First-principles data

Compound	Symmetry	Case	experimental value	Method	Remark	Result
CsCl-type HfRh	-	-	volume = 16.80 Å³/atom (diffraction)	GGA-PBEsol	-	volume 16.9 Å^3/atom
Na2B2ZrO6	R-3m	-	-	r²SCAN	-	heat of formation -2.82 eV/atom
tetragonal SnAg4Sb	P4mm, #99	-	-	OFR2	-	volume 20.2 Å^3/atom
rhombohedral Si5C3	R3m, #160	-	-	HSE12s	-	volume 12.2 Å^3/atom
Ti2Sn	P63/mmc	-1.5% biaxial strain in the (0001) plane	unstrained Ti2Sn (P63/mmc): volume = 17.81 Å³/atom (diffraction)	GGA-PBEsol	-	volume 17.3 Å^3/atom
rhombohedral Al2Ga2BAs5	R3m, #160	(10-10) in-plane biaxial strain of +0.5%	-	r2SCAN50	-	theoretical Eg (direct) 3.044 eV; E(ε) − E(0) 0.645 meV per atom; half-trace of the in-plane stress tensor (compression negative) 1.001 GPa
gamma-titanium monoaluminide	P4/mmm, #123	-	-	EAM (force field)	without LO-TO splitting	highest phonon wavenumber at q = 0 (without LO–TO splitting) 288 cm⁻¹
orthorhombic GaCu3Ba2	Pmm2, #25	-	-	GGA-PBEsol	-	bulk modulus B 44 GPa
tetragonal ZnNb2Hf2	I4/mmm, #139	-	-	GGA-PBEsol	without LO-TO splitting	highest phonon wavenumber at q = 0 (without LO–TO splitting) 223 cm⁻¹
zinc-blende SnC	F-43m	-	-	MS0	-	ΔH_mix from the Fd-3m end members C and Sn 839.9 meV per atom
Cu2CdSiS4	Pmn21	at 5 GPa	Cu2CdSiS4 (Pmn21): a = 7.6, b = 6.48, c = 6.25 Å (diffraction, on the paper's own axes); Cu2CdSiS4 (orthorhombic, Pmn21) at ambient pressure: density = 4.27 g/cm³ (X-ray density)	r²SCAN	-	unit cell dimension a 7.482 Å; lattice constant b 6.298 Å; cell parameter along the c axis 6.145 Å; mass per unit volume 4.540 g/cm3; mean nearest-neighbor separation 2.197 Å; smallest first-neighbour distance of cadmium 2.495 Å
IrRuCuAl	F-43m	-	-	GGA-PBEsol	-	elastic stiffness c44 168.5 GPa; ħω_p (directional average) 5.551 eV; product of resistivity and electron mean free path, averaged over directions 6.566 10⁻¹⁶ Ω m²; isotropic Poisson ratio (VRH) 0.304; longitudinal wave velocity of the polycrystalline aggregate 5.614 km s⁻¹; polycrystalline transverse sound velocity 2.977 km s⁻¹
Ta2VSi2C5	P3m1	-	-	PET-MAD-S 1.6 (machine-learned potential)	-	lowest q = 0 optical phonon frequency ν_opt (minus sign if imaginary) 70.60 cm⁻¹
trigonal Cd2MgS3	P-3m1, #164	(0001) in-plane biaxial strain of +4.5%	-	RS-DDH	-	theoretical Eg (direct) 2.441 eV
La3Al4Ge2	P-62m	-	-	r²SCAN	-	mass per unit volume 5.352 g/cm3; mean nearest-neighbor separation 2.880 Å; unit cell dimension a 7.369 Å; cell parameter along the c axis 4.420 Å; avg. NN distance at the La site (11 neighbors) 3.286 Å
Y2InN	R-3m	-	-	GGA-PBEsol	-	bulk modulus B 90 GPa
tetragonal HgRbF	P4/nmm, #129	-	-	PBEsol+D3	doubtful: it relaxed to a cell whose proportions differ from the given one's by over 8%	hole effective mass (harmonic mean over directions) 0.665 m_0; Voigt–Reuss–Hill shear modulus 17.75 GPa; VRH-averaged elastic modulus E 46.19 GPa; elastic stiffness c11 61.01 GPa; elastic stiffness c12 39.31 GPa
CsCl-type AlPd	-	-	-	GGA-PBEsol	-	electron-phonon resistivity at 300 K 7.8 μΩ cm
trigonal RuHf2	P-3m1, #164	-	-	r²SCAN	-	unit cell dimension a 4.726 Å; cell parameter along the c axis 5.664 Å; mass per unit volume 13.89 g/cm3; mean nearest-neighbor separation 2.788 Å
rhombohedral Ga2Zn2MgO6	R3m, #160	-	-	HISS	-	theoretical electronic band gap 4.25 eV
rhombohedral CuPtBa2	R3m, #160	-	-	LDA	-	average DOS within approximately ±0.2 eV of the Fermi level 0.908 states/eV per atom; mean magnitude of the group velocity on the Fermi surface 3.077 10⁵ m/s
rhombohedral ThSrI6	R-3, #148	-	-	SG4	-	volume 46.1 Å^3/atom
cubic BiAuCa2	Fm-3m, #225	(001) in-plane biaxial strain of -1.5%	-	HSE	-	volume 26.9 Å^3/atom
tetragonal InZrSc2	P4/mmm, #123	(001)-plane biaxial strain: +2%, cell clamped out of plane	-	r²SCAN	-	theoretical electronic band gap 0.00 eV
rhombohedral TlCsO2	R-3m, #166	(0001) in-plane biaxial strain of -0.75%	-	PBEsol+SOC	-	theoretical Eg (direct) 1.188 eV
Hf2ZrS6	Cm	-1% uniaxial strain along [100]	-	r²SCAN	-	unit cell dimension a 18.56 Å; lattice constant b 3.699 Å; cell parameter along the c axis 5.971 Å; mass per unit volume 5.190 g/cm3; mean nearest-neighbor separation 2.525 Å; smallest first-neighbour distance of sulfur 2.512 Å
Al3InAs4	P-43m	at 6 GPa	-	HSE	-	theoretical electronic band gap 2.14 eV
triclinic GaHgF4	P-1, #2	-	-	rVV10	-	bulk modulus B 42 GPa
cubic RhNbGe	F-43m, #216	[110] axis strained uniaxially by +0.5%	-	GGA-PBEsol	without LO-TO splitting	highest phonon wavenumber at q = 0 (without LO–TO splitting) 248 cm⁻¹
trigonal Ti2HfC3	P3m1, #156	-	-	r²SCAN	-	theoretical electronic band gap 0.63 eV
tetragonal silicon(IV) sulfide	-	-	volume = 21.34 Å³/atom (diffraction)	PET-OMat-S (machine-learned potential)	-	volume 23.3 Å^3/atom
Mg2AuAg	Fm-3m	-	-	GGA-PBEsol	-	volume 17.4 Å^3/atom